When rhombohedral PbSn (R-3m, No. 166) (-3% axial strain along [1-100] at fixed cross-section) is calculated with PET-OMat-S (machine-learned potential) (remark: without LO-TO splitting), the highest Γ-point phonon frequency is 163 cm^-1.
We ran DFT (PBEsol) on rhombohedral CaPtBr<sub>6</sub> (R-3, No. 148) (remark: without LO-TO splitting) and found that its highest Γ-point phonon frequency is 225 cm^-1.
We ran PET-OMat-S (machine-learned potential) on tetragonal NaBeAs (P4/nmm, No. 129) (remark: without LO-TO splitting) and found that its highest Γ-point phonon frequency is 512 cm^-1.
When trigonal calcium nitride (P-3m1, No. 164) (under biaxial strain of +1.2% in the (10-10) plane) is calculated with SOGGA (remark: without LO-TO splitting), the highest Γ-point phonon frequency is 411 cm^-1.
We ran PET-OMat-S (machine-learned potential) on tetragonal NbRu<sub>3</sub>Si<sub>2</sub> (P4/mmm, No. 123) (remark: without LO-TO splitting) and found that its highest Γ-point phonon frequency is 393 cm^-1.
When cubic Mo<sub>2</sub>Rh (Fd-3m, No. 227) is calculated with SevenNet-l3i5 (machine-learned potential) (remark: without LO-TO splitting), the highest Γ-point phonon frequency is 359 cm^-1.
When cubic YZrAl<sub>4</sub> (F-43m, No. 216) is calculated with DFT (PBEsol) (remark: without LO-TO splitting), the highest Γ-point phonon frequency is 442 cm^-1.
When cubic Ir<sub>3</sub>Rh (Pm-3m, No. 221) is calculated with DFT (PBEsol) (remark: without LO-TO splitting), the highest Γ-point phonon frequency is 215 cm^-1.
When orthorhombic AlBP<sub>2</sub> (Pmn2<sub>1</sub>, No. 31) is calculated with DFT (PBEsol) (remark: without LO-TO splitting), the highest Γ-point phonon frequency is 684 cm^-1.
We ran DFT (r2SCAN) on MgPb2S2Se (I4/mmm) (at 8 GPa) (remark: without LO-TO splitting) and found that its highest Γ-point phonon frequency is 337 cm^-1.
When rhombohedral ordered In<sub>0.4</sub>Ga<sub>0.2</sub>Al<sub>0.4</sub>P (R3m, No. 160) is calculated with GFN1-xTB (tight binding) (remark: without LO-TO splitting), the highest Γ-point phonon frequency is 394 cm^-1.
When rhombohedral SiCl<sub>3</sub> (R-3, No. 148) (under an applied pressure of 6 GPa) is calculated with rVV10 (remark: without LO-TO splitting), the highest Γ-point phonon frequency is 631 cm^-1.
When monoclinic Sc<sub>4</sub>SbTe<sub>4</sub> (C2/m, No. 12) (-2% uniaxial strain parallel to [001]) is calculated with DFT (r2SCAN) (remark: without LO-TO splitting), the highest Γ-point phonon frequency is 231 cm^-1.
We ran DFT (PBEsol) on tetragonal NiAuIn<sub>4</sub> (P4/mmm, No. 123) (remark: without LO-TO splitting) and found that its highest Γ-point phonon frequency is 189 cm^-1.
We ran HSE12s on WSi (P213) (on the lattice of CrSi) (remark: without LO-TO splitting) and found that its highest Γ-point phonon frequency is 604 cm^-1.
When L12 Ni<sub>3</sub>In (+1% uniaxial strain parallel to [110]) is calculated with DFT (r2SCAN) (remark: without LO-TO splitting), the highest Γ-point phonon frequency is 256 cm^-1.
When trigonal ScTi<sub>3</sub>Sb<sub>2</sub>P<sub>2</sub> (P3m1, No. 156) is calculated with PET-OMat-S (machine-learned potential) (remark: without LO-TO splitting), the highest Γ-point phonon frequency is 392 cm^-1.
We ran rev-vdW-DF2 on monoclinic SnSTe (C2/m, No. 12) (under biaxial strain of +0.8% in the (100) plane) (remark: without LO-TO splitting) and found that its highest Γ-point phonon frequency is 257 cm^-1.
We ran r2SCAN+rVV10 on trigonal Ti<sub>3</sub>S<sub>2</sub>Te<sub>4</sub> (P3m1, No. 156) (under an applied pressure of 2 GPa) (remark: without LO-TO splitting) and found that its highest Γ-point phonon frequency is 344 cm^-1.
When cubic SnN<sub>2</sub> (Pa-3, No. 205) is calculated with DFT (PBEsol) (remark: without LO-TO splitting), the highest Γ-point phonon frequency is 899 cm^-1.
We ran DFT (PBEsol) on Hf3Sb (Pm-3n) (remark: without LO-TO splitting) and found that its highest Γ-point phonon frequency is 200 cm^-1.
We ran DFT (PBEsol) on Rh2O3(II)-type gallium oxide (under biaxial strain of +0.5% in the (010) plane) (remark: without LO-TO splitting) and found that its highest Γ-point phonon frequency is 699 cm^-1. When unstrained Ga2O3 (beta, monoclinic, C2/m) is measured, the highest zone-centre phonon is 767.3 cm⁻¹ (293 K, polarized micro-Raman).
We ran DFT (r2SCAN) on tetragonal RbCl<sub>2</sub> (I4/mmm, No. 139) (in the unit cell of CsCl<sub>2</sub>) (remark: without LO-TO splitting) and found that its highest Γ-point phonon frequency is 368 cm^-1.
We ran SevenNet-0 (machine-learned potential) on tetragonal lanthanum copper oxytelluride (P4/nmm, No. 129) (remark: without LO-TO splitting) and found that its highest Γ-point phonon frequency is 419 cm^-1.